First-principles data

Calculations on TmZn (Pm-3m) with PBEsol yield a volume of 21 Å³/atom. Experiment gives it a volume of 21.70 Å³/atom (diffraction).
Calculations on PtPb (P63/mmc, No. 194) with rev-vdW-DF2 yield a volume of 23 Å³/atom. Experiment gives it a volume of 21.49 Å³/atom (diffraction).
With r²SCAN0, we obtain for Bi4O3(BO3)2 (P21/c, No. 14) a volume of 13 Å³/atom. As measured, it has a volume of 13.55 Å³/atom (diffraction).
Calculations on α-BaZn2As2 (Pnma, No. 62) with rVV10 yield a volume of 24 Å³/atom. Experimentally, BaZn2As2 (Pnma) has a volume of 23.19 Å³/atom (diffraction).
With r²SCAN+D3, we obtain for rock salt magnesium sulphide a volume of 17 Å³/atom. In experiments on it, the volume is 17.61 Å³/atom (diffraction).
With BEEF-vdW, we obtain for anti-ReO3 cuprous nitride a volume of 14 Å³/atom. In experiments on it, the volume is 13.87 Å³/atom (diffraction).
Calculations on 3R-indium monoselenide with B3LYP (remark: it relaxed far from the starting structure) yield a volume of 49 Å³/atom.
Calculations on SbTeI (antimony telluroiodide) (C2/m, No. 12) with rVV10 yield a volume of 37 Å³/atom. In experiments on SbTeI (C2/m), the volume is 34.63 Å³/atom (diffraction).
Calculations on KB6 (Pm-3m) with rev-vdW-DF2 yield a volume of 11 Å³/atom.
Calculations on CsTbCdSe3 (Cmcm, No. 63) with r2SCAN yield a volume of 32 Å³/atom. Experimentally, CsTbCdSe3 (Cmcm) has a volume of 31.23 Å³/atom (153 K, diffraction).
Calculations on yttrium iron garnet (YIG) with HSE06 yield a volume of 12 Å³/atom. Measurements on it find a volume of 11.79 Å³/atom (diffraction).
With r²SCANh, we obtain for rock salt thulium arsenide a volume of 23 Å³/atom. Experiment gives it a volume of 23.28 Å³/atom (diffraction).
With rev-vdW-DF2, we obtain for rhombohedral titanium(III) fluoride (R-3c, No. 167) a volume of 15 Å³/atom. In experiments on it, the volume is 14.53 Å³/atom (diffraction).
Calculations on gamma'-molybdenum monocarbide (P63/mmc, No. 194) with r²SCAN+rVV10 yield a volume of 10 Å³/atom.
With PBE+D3, we obtain for USi2 (uranium disilicide) (I41/amd, No. 141) a volume of 17 Å³/atom. When USi2 (I41/amd) is measured, the volume is 18.14 Å³/atom (diffraction).
With r²SCAN+D3, we obtain for BiCu3S3 (P212121, No. 19) a volume of 18 Å³/atom. As measured, BiCu3S3 (P212121) has a volume of 19.26 Å³/atom (diffraction).
With B3LYP, we obtain for CsCl-type cesium auride a volume of 46 Å³/atom. In the lab, it shows a volume of 38.60 Å³/atom (293 K, diffraction).
Calculations on half-Heusler titanium cobalt antimonide with optB88-vdW yield a volume of 17 Å³/atom.
With revPBE+D3, we obtain for ZnBr2 (zinc dibromide) (I41/acd, No. 142) a volume of 28 Å³/atom. Experimentally, it has a volume of 29.42 Å³/atom (diffraction).
With vdW-DF3-opt2, we obtain for Cu3SbSe4 (I-42m, No. 121) a volume of 23 Å³/atom. In experiments on it, the volume is 22.59 Å³/atom (diffraction).
With optB88-vdW, we obtain for Ni3TeO6 (nickel orthotellurate) (R3, No. 146) a volume of 11 Å³/atom. When it is measured, the volume is 10.34 Å³/atom (diffraction).
Calculations on IrS2 (iridium(IV) sulfide) (Pnma, No. 62) with SCAN yield a volume of 17 Å³/atom. In the lab, it shows a volume of 16.54 Å³/atom (diffraction).
Calculations on hexagonal lanthanum(III) bromide with optB86b-vdW yield a volume of 31 Å³/atom. Experiment gives it a volume of 30.98 Å³/atom (diffraction).
Calculations on layered perovskite strontium pyroniobate (Cmc21, No. 36) with RPBE yield a volume of 15 Å³/atom. As measured, Sr2Nb2O7 (Cmc21) has a volume of 13.58 Å³/atom (diffraction).